crystal  symmetry  system  functional  remark  result  expt.
Sn2HfS3Se3  -  2D slab  hybrid DFT (HSE06)  -  computed widest gap near the Fermi level 1.294 eV; computed gap between filled and empty levels 1.294 eV  -
orthorhombic TiMg2SiN4  Pmn21  -  DD-r²SCANH  -  computed widest gap near the Fermi level 4.626 eV; computed gap between filled and empty levels 4.626 eV  -
BeAg2SiSe4  I-4  Co substituting for Ag (site 1 of 2), 1 in 10  hybrid DFT (HSE06)  doubtful  computed widest gap near the Fermi level 1.302 eV  -
chalcopyrite CdGeP2  I-42d  rhenium dopant on a cadmium site, 1 in every 10 substituted  DFT (PBEsol)  -  computed widest gap near the Fermi level 0.477 eV; computed gap between filled and empty levels 0.000 eV  undoped CdGeP2 (I-42d): band gap 1.72 eV
orthorhombic InBa3Se4Br  Fmmm  -  BEEF-vdW  -  computed widest gap near the Fermi level 2.347 eV; computed gap between filled and empty levels 2.347 eV  -
In2Al2P3As  P3m1  neutral In vacancy (site 2 of 2), 32-atom cell  hybrid DFT (HSE06)  doubtful: the moment doesn't fit the electron count, so bands are partly filled on this k-mesh  computed widest gap near the Fermi level 1.241 eV; computed gap between filled and empty levels 0.000 eV; net spin moment of the cell 1.5 μB; largest spin moment on one atom 0.338 μB  -
rhombohedral calcium bismuth hafnium oxide CaBi2HfO6  R3  -  DFT (PBEsol)  -  computed widest gap near the Fermi level 3.113 eV; computed gap between filled and empty levels 3.113 eV  -
trigonal Ga2CdSiO6  P-3m1  neutral antisite silicon on the gallium sublattice, calculated in a cell of 40 atoms  DFT (PBEsol)  -  computed widest gap near the Fermi level 0.449 eV; computed gap between filled and empty levels 0.000 eV  -
monoclinic mercury zinc telluride Hg3Zn4Te7  Cm  aluminum dopant on a zinc site (site 1 of 4), 1 in every 12 substituted  hybrid DFT (HSE06)  -  computed widest gap near the Fermi level 0.655 eV; computed gap between filled and empty levels 0.000 eV  -
Rb2NiCl5  I4mm  Br substituting for Cl (site 2 of 2), 1 in 20  r²SCAN0  -  computed widest gap near the Fermi level 2.021 eV; computed gap between filled and empty levels 2.021 eV; net spin moment of the cell 4 μB; largest spin moment on one atom 1.305 μB  -
monoclinic Sn3HfS5Se3  Cm  tellurium dopant on a selenium site (site 2 of 3), 1 in every 6 substituted  DFT (r2SCAN)  -  computed widest gap near the Fermi level 0.395 eV; computed gap between filled and empty levels 0.395 eV  -
monoclinic PdSe6Cl2  P21/c  neutral antisite chlorine on the palladium sublattice, calculated in a cell of 36 atoms  hybrid DFT (HSE06)  -  computed widest gap near the Fermi level 1.131 eV; computed gap between filled and empty levels 0.500 eV; net spin moment of the cell 1 μB; largest spin moment on one atom 0.217 μB  -
wadsleyite (Mg2SiO4)  Imma  C substituting for Si, 1 in 8  DD-r²SCANH  -  computed widest gap near the Fermi level 8.351 eV; computed gap between filled and empty levels 8.351 eV  undoped Mg2SiO4 (forsterite, Pnma): band gap 8.4 eV (single crystal)
trigonal rubidium indium tungsten oxide RbInW2O8  P-3m1  -  AM05  -  computed widest gap near the Fermi level 4.675 eV; computed gap between filled and empty levels 4.675 eV  -
2H-AlAgO2  -  copper dopant on a silver site, 1 in every 8 substituted  GW (G0W0@r²SCAN)  -  computed widest gap near the Fermi level 2.540 eV; computed gap between filled and empty levels 2.540 eV  undoped AlAgO2 (Pna21): band gap 2.95 eV (powder)
orthorhombic Y3O4Br  Cmcm  sulfur dopant on a bromine site, 1 in every 4 substituted  r²SCAN+rVV10  -  computed widest gap near the Fermi level 3.893 eV; computed gap between filled and empty levels 0.883 eV  -